Calculated properties

GaAl2PAs2 in P3m1 by PET-OMAD-S (machine-learned potential) → formation energy from the elements -0.43 eV per atom
InAlN2 in P3m1, +1.5% biaxial strain in the (0001) plane by r2SCAN+D3(BJ) (remark: without LO-TO splitting) → maximum zone-center phonon frequency (no LO-TO splitting) 719 1/cm
CdHgSeTe in P3m1, -0.5% uniaxial strain along [0001] by PET-OMAD-S (machine-learned potential) → lowest zone-center optical phonon frequency (negative if imaginary) 19.22 1/cm
NbW2 in I4/mmm by PBEsol → unit cell dimension a 3.184 Å, cell parameter along the c axis 9.589 Å, mass per unit volume 15.73 g/cm3, average distance from each atom to its closest neighbor 2.744 Å
Sr3O2S in P-3m1 by PBEsol (remark: without LO-TO splitting) → maximum zone-center phonon frequency (no LO-TO splitting) 392 1/cm
strontium aluminum niobate in P4/mmm, +1.5% uniaxial strain along [100], other dimensions held by r2SCAN → strain-induced change in total energy 2.678 meV/atom, tension-positive uniaxial stress 5.043 GPa
AgCu2Br3 in I-4m2 by PBEsol → formation energy from the elements -0.34 eV per atom
Sn3ZnO4 in P4mm by HSE06@PBE → computed E_g 1.56 eV
BiTaSe4 in P-6m2, +3% biaxial strain in the (0001) plane by r2SCAN → density of states within about 0.2 eV of the Fermi energy 0.799 states/eV per atom
EuPd2Ge2 in P4/nmm, -0.75% biaxial strain in the (110) plane by PBE → atomic volume 19.5 Å³/atom
MnCl2, sheet by PBEsol (remark: not the ground state) → ionisation energy 6.13 eV
Cs2PdI2F4 in C2/m, -1% uniaxial strain along [010] by PBE (remark: doubtful) → average electron effective mass 0.21 m0
Na4AgF3Br2 in Immm, -2% uniaxial strain along [010] by PBEsol → atomic volume 18.0 Å³/atom
monoclinic indium germanate by HSE06@PBE → computed E_g 3.40 eV [expt.: band gap = 4.43 eV]
TeMoS6 in P4/mmm by PBE → atomic volume 29.9 Å³/atom
HfVO4 in Cmmm, +0.75% uniaxial strain along [001] by PBEsol → density of states within about 0.2 eV of the Fermi energy 0.564 states/eV per atom, near-E_F spin polarization 99.99 %, max. atomic spin moment m_s 1.018 μB, strain-induced change in total energy 0.454 meV/atom, tension-positive uniaxial stress 2.251 GPa
Pt3NiGe2Si2 in Pm by PET-OMat-S (machine-learned potential) → compression modulus 148 GPa
VCr3C4 in Pmmm by PBEsol (remark: doubtful: it includes the strain energy of another functional's geometry) → formation energy from the elements -0.03 eV per atom
Ru3Ni5Ge2Si2 in P3m1 by r2SCAN → density of states within about 0.4 eV of the Fermi energy 0.604 states/eV per atom
tantalum diselenide in P63/mmc by PBE+D3(BJ) → density of states within about 0.2 eV of the Fermi energy 0.775 states/eV per atom
MgGa2C2 in P-6m2 by SCAN (remark: doubtful: it includes the strain energy of another functional's geometry) → formation energy from the elements 0.80 eV per atom
rutile GeO2 in P42/mnm, +2.4% biaxial strain in the (001) plane by PET-OMAD-S (machine-learned potential) → atomic volume 9.7 Å³/atom [expt.: unstrained GeO2 (P42/mnm): volume = 9.23 Å³/atom (diffraction)]
Al5Ga3N8 in P-4 by HSE06@PBE → computed E_g 4.32 eV
FeBiSbTe4, freestanding sheet by SevenNet-l3i5 (machine-learned potential) → formation energy from the elements -0.05 eV per atom
Ir2RuCuAl8 in Cmmm by PBE → density of states within about 0.4 eV of the Fermi energy 0.420 states/eV per atom
GaAl6As7 in I-4m2 by PET-OMat-S+D3(BJ) (machine-learned potential) → compression modulus 72 GPa
TiWN in P3m1 by PET-OMAD-S (machine-learned potential) → atomic volume 11.9 Å³/atom
SiWO5 in I4mm by r2SCAN (remark: doubtful) → harmonic mean of the directional hole effective masses 1.339 m0
La4AgHgCu2Sb8 in I-42m, -1% uniaxial strain along [001] by PBE → tension-positive uniaxial stress -0.613 GPa
AgGaSeTe in I212121 by SevenNet-l3i5+D3(BJ) (machine-learned potential) → atomic volume 27.4 Å³/atom
Li2Si in R-3m, -2% uniaxial strain along [0001] by MACE-MPA-0 (machine-learned potential) → atomic volume 16.8 Å³/atom
ScPb2NbO6 in Pmm2, -4.5% biaxial strain in the (010) plane by r2SCAN (remark: doubtful) → average electron effective mass 0.99 m0